Calculated properties

Q: What does BEEF-vdW give for BaZn2As2 [P-3m1]?
A: The bulk modulus K is 47 GPa.

Q: What does HSE06 give for chalcopyrite-type CuPN$_{2}$ (+0.8% equibiaxial strain in (100))?
A: The volume per atom is 9.7 Å^3/atom.

Q: What does MVS give for Mn$_{5}$MgTe$_{6}$ [P3m1, trigonal]?
A: The largest single-site spin moment (m$_{max}$) is 4.508 μB.

Task: estimate the PBEsol result for Ni$_{7}$Ge [P-6m2, hexagonal].
Answer: bulk modulus K 221 GPa

Q: What does r2SCAN give for Ni5Cu3In4 [P3m1] (at 8 GPa)?
A: The lattice parameter a is 4.194 Å, the lattice parameter c is 10.44 Å, the crystallographic density D$_{x}$ is 9.855 g/cm^3, the average nearest-neighbor distance is 2.537 Å, the shortest center-to-vertex distance in the Cu coordination polyhedron is 2.485 Å and the longest Cu bond length in the first coordination shell is 3.012 Å.

Q: What does HSE06 give for Ni$_{2}$MnTa [P4/mmm, tetragonal]?
A: The net magnetic moment μ is 0.47 μB per atom.

Q: What does r2SCAN give for Fe$_{4}$RuMn$_{5}$ [P4/mmm, tetragonal] (remark: doubtful)?
A: The D(E) averaged from about 0.2 eV below to about 0.2 eV above E$_{F}$ is 1.178 states/eV per atom, the spin polarization near the Fermi level is -8.65 % and the largest single-site spin moment (m$_{max}$) is 3.071 μB.

Q: What does revTPSS give for HfSi$_{3}$C$_{4}$ [Amm2, orthorhombic]?
A: The harmonic average of the effective mass of holes over crystal directions is 1.436 m_0.

Task: estimate the PBEsol+DMFT result for Ir$_{3}$Cr [Pm-3m, cubic] (uniaxial strain ε = +1.5% along [111]).
Answer: largest persistent d-electron local moment in the paramagnet 1.156 μB, maximum short-time (τ = 0) d-shell moment 2.339 μB and quasiparticle mass enhancement factor m*/m$_{b}$ 1.855

Q: What does PBEsol give for alpha-MoB2 [P6/mmm]?
A: The Debye temperature Θ$_{D}$ from the average sound velocity is 777.5 K.
Experimentally, MoB2 (phase not stated) has a Debye temperature of 534 K (calorimetric, low-temperature heat capacity).

Task: estimate the r²SCAN+rVV10 result for C9H6FeO8 [P-1].
Answer: computed smallest valence-to-conduction band gap at the same k-point 2.539 eV

Q: What does HSE06 give for NiMnPd$_{6}$S$_{8}$ [P2/m, monoclinic]?
A: The net magnetic moment μ is 0.30 μB per atom.

Task: estimate the r²SCAN-L result for Zr3Ru2Pt [P4/mmm] (+3% biaxial strain in the (001) plane).
Answer: volume per atom 18.2 Å^3/atom

Q: What does HSE06 give for Cu$_{2}$MgSiS$_{4}$ [Pmn2$_{1}$, orthorhombic] (+0.5% equibiaxial strain in (001))?
A: The lattice parameter a is 7.599 Å, the lattice constant b is 6.496 Å, the lattice parameter c is 6.174 Å, the crystallographic density D$_{x}$ is 3.353 g/cm^3, the average nearest-neighbor distance is 2.219 Å and the shortest center-to-vertex distance in the Mg coordination polyhedron is 2.436 Å.
In experiments on Cu2MgSiS4 (Pmn21), a = 7.563, b = 6.448, c = 6.179 Å (single crystal, single-crystal X-ray diffraction, on the paper's own axes). In experiments on unstrained Cu2MgSiS4 (orthorhombic, Pmn21), the density is 3.392 g/cm³ (from X-ray cell).

Q: What does HISS+SOC give for ZnNi$_{2}$PdY$_{4}$ [R-3m, rhombohedral]?
A: The volume per atom is 20.8 Å^3/atom.

Task: estimate the PET-MAD-S 1.6 (machine-learned potential) result for Zn3Sn3Se2Te4 [C2/m] (remark: doubtful: it relaxed to a cell whose proportions differ from the given one's by over 8%; without LO-TO splitting).
Answer: highest Γ-point phonon frequency 185 1/cm

Task: estimate the CHGNet 0.3.0 (machine-learned potential) result for Co$_{4}$TiGe$_{3}$ [I4/mmm, tetragonal] (under 9 GPa) (remark: doubtful: it relaxed to a cell whose proportions differ from the given one's by over 8%).
Answer: volume per atom 11.9 Å^3/atom

Task: estimate the CHGNet 0.3.0 (machine-learned potential) result for ordered IrGa$_{0.2}$Al$_{0.8}$ [P4/mmm, tetragonal] (+4.5% [110]/[001] shear strain).
Answer: strain energy 6.077 meV atom⁻¹ and tangential stress 3.144 GPa

Q: What does PBE0 give for GeSc$_{2}$S$_{2}$Te$_{2}$ [Imm2, orthorhombic]?
A: The computed energy band gap is 0.77 eV.

Q: What does HSE06 give for MnSTe [F-43m, cubic]?
A: The volume per atom is 18.6 Å^3/atom.

Q: What does HSE06+D3(BJ) give for C$_{20}$H$_{12}$F$_{2}$N$_{4}$O$_{4}$ [C2/c, monoclinic] (+1.5% equibiaxial strain in (100)) (remark: doubtful)?
A: The harmonic average of the effective mass of holes over crystal directions is 5.150 m_0.

Q: What does WC give for Al$_{3}$Cd$_{4}$AgBa$_{2}$ [P-4m2, tetragonal]?
A: The D(E) averaged from about 0.2 eV below to about 0.2 eV above E$_{F}$ is 0.537 states/eV per atom.

Task: estimate the PBEsol result for NbY$_{3}$O$_{7}$ [Cmcm, orthorhombic] (+2.4% equibiaxial strain in (001)).
Answer: volume per atom 13.2 Å^3/atom

Task: estimate the PET-OMAD-S (machine-learned potential) result for PbCu$_{2}$MgSe$_{4}$ [I-4, tetragonal].
Answer: bulk modulus K 54 GPa